Zr2TiTe6 [P-3m1] was studied in BEEF-vdW, where its formation enthalpy equals -0.8 eV/atom.
orthorhombic MnCrB2 [#38] was studied in WC, where its DOS near EF (about ±0.2 eV) equals 0.682 states/eV per atom, its Fermi velocity averaged over the Fermi surface equals 2.736 10⁵ m/s, its spin polarisation in the vicinity of the Fermi level equals 15.07 % and its highest spin moment of any atom equals 1.714 Bohr magnetons.
Within r2SCAN+D3(BJ), 3R-TaS2 [#160] (+1% biaxial strain in the (0001) plane) is found to have an average volume per atom of 20 Å^3/atom. Measurements on unstrained TaS2 (Fmm2) find a volume of 35.06 Å³/atom (diffraction).
Within r²SCAN, trigonal CsGeO6I [#149] is found to have a crystal density of 4.697 g/cm³, an avg. NN distance rNN of 2.024 angstrom, a lattice constant a of 5.041 angstrom, a unit-cell edge length c of 6.883 angstrom and a mean bond length between the Cs site and its 6 nearest neighbours of 3.058 angstrom.
ZrPdSi [F-43m] was studied in PBEsol, where its average volume per atom equals 18 Å^3/atom.
Within PET-OMAD-S (machine-learned potential), rhombohedral Mg3Hg2Se5 [#160] is found to have a B0 of 48 GPa.
fluorite-type LaH2 was studied in HSE06 (remark: doubtful: it includes the strain energy of another functional's geometry), where its formation enthalpy equals -0.7 eV/atom. In the lab, it shows a formation enthalpy of -48.3 kcal/mol (298 K).
stannite-type Cu2MnSnSe4 (+2% biaxial strain in the (001) plane) was studied in LDA, where its DOS near EF (about ±0.2 eV) equals 0.121 states/eV per atom, its spin polarisation in the vicinity of the Fermi level equals 20.45 % and its highest spin moment of any atom equals 4.585 Bohr magnetons.
InGa2Al3P6 [P3m1] was studied in GFN1-xTB (tight binding), where its min. optical phonon freq. at Γ (imag. as negative) equals 37.24 cm⁻¹.
rhombohedral Al4BNSb4 [#160] was studied in r2SCAN+SOC, where its DOS near EF (about ±0.2 eV) equals 0.103 states/eV per atom.
Within HSE06, rhombohedral Cs4BeAs2 [#166] is found to have an average volume per atom of 44 Å^3/atom.
Within r²SCAN, orthorhombic TiIr [#65] (+1.5% biaxial strain in the (001) plane, other dimensions held) is found to have an avg. NN distance rNN of 2.677 angstrom, a shortest center-to-vertex distance in the Ir coordination polyhedron of 2.677 angstrom and a maximum distance from Ir to its first-shell neighbors of 3.106 angstrom.
Within r²SCAN, hexagonal V4C2SSe [#187] is found to have a crystal density of 6.003 g/cm³, an avg. NN distance rNN of 2.177 angstrom, a lattice constant a of 3.158 angstrom, a unit-cell edge length c of 10.85 angstrom and a mean bond length between the V site and its 3 nearest neighbours of 2.066 angstrom.
Within r2SCAN+rVV10, monoclinic CoNi3F4Br4 [#8] (remark: not the ground state) is found to have a formation enthalpy of -1.5 eV/atom.
Within mBEEF, orthorhombic Ti3TaNi2 [#42] (on the lattice of Zr3TaNi2) is found to have a DOS near EF (about ±0.2 eV) of 1.433 states/eV per atom.
Within PBEsol, hexagonal LaCuTe [#187] (remark: doubtful) is found to have a Fermi velocity averaged over the Fermi surface of 3.351 10⁵ m/s.
monoclinic BaSiP2O8 [#12] (-3% uniaxial strain along [010]) was studied in HSE06, where its calculated minimum direct band gap equals 7.334 eV.
orthorhombic Sc4PdAu3Ag4 [#44] was studied in LAK, where its DOS near EF (about ±0.4 eV) equals 0.387 states/eV per atom.
tetragonal CaAgCuSi2 [#119] (at 6 GPa) was studied in HSE06, where its min. optical phonon freq. at Γ (imag. as negative) equals 119.8 cm⁻¹.
Within PET-OMat-S (machine-learned potential), orthorhombic V9TiRe2 [#65] is found to have a formation enthalpy of -0.2 eV/atom.
tetragonal Na2BaP2 [#139] was studied in PBE0, where its calculated minimum direct band gap equals 1.659 eV.
Within HSE06, cubic MnFeNiGa [#216] (at 2.5 GPa) (remark: doubtful: the run may have ended in a false, metastable or unconverged electronic or spin state) is found to have a magnetic moment of 1.8 μB/atom. Experimentally, MnFeNiGa (F-43m) at ambient pressure has a saturation moment per atom of 0.8625 μB (5 K, SQUID magnetometry).
monoclinic Ga2Te3 [#9] was studied in r²SCAN, where its Hill shear modulus equals 18.28 GPa, its Hill-averaged Young's modulus equals 44.57 GPa, its Poisson's ratio νH in the Hill approximation equals 0.219, its longitudinal wave velocity of the polycrystalline aggregate equals 3.073 km/s and its speed of sound (shear waves, polycrystal) equals 1.844 km/s.
Within r²SCAN, tetragonal LaAuGa6 [#123] (at 20 GPa) is found to have a min. optical phonon freq. at Γ (imag. as negative) of 49.97 cm⁻¹.
tetragonal Ba2Sr2P2O [#139] (-1% biaxial strain in the (001) plane) was studied in PBEsol (remark: without LO-TO splitting), where its highest-frequency Γ mode without LO–TO splitting equals 361 cm⁻¹.
monoclinic TlSbF4 [#5] was studied in HSE06, where its calculated band-gap energy equals 5.5 eV.
Within SevenNet-0 (machine-learned potential), AgCuCdSiSe4 [I-4] (+3.6% uniaxial strain along [110], other dimensions held) is found to have a min. optical phonon freq. at Γ (imag. as negative) of 38.87 cm⁻¹.
orthorhombic Mg2CdZnTe2Se2 [#25] was studied in HISS, where its calculated band-gap energy equals 2.5 eV.
orthorhombic Mg2SiO4 [#36] (at 5 GPa) was studied in r²SCAN, where its static dielectric constant κ equals 14. Experimentally, Mg2SiO4 (forsterite, Pnma) at ambient pressure has a static permittivity of 6.22 (298 K, at 1 MHz).
Within r²SCAN, monoclinic Rb4H2O2BrCl [#6] is found to have a calculated band-gap energy of 4.1 eV.
orthorhombic BeHg3S2Se2 [#42] was studied in r²SCAN, where its hole effective mass (harmonic mean over directions) equals 0.144 mₑ, its largest normal-mode wavenumber at the simulation cell's Brillouin-zone center equals 518.6 cm⁻¹ and its ΔH_mix relative to Be2SSe (P-4m2) and Hg2SSe (P-4m2) equals 21.41 meV atom⁻¹.
Within r²SCAN, BaSiF6 [Fm-3m] (+3% biaxial strain in the (001) plane) (remark: without LO-TO splitting) is found to have a highest-frequency Γ mode without LO–TO splitting of 706 cm⁻¹.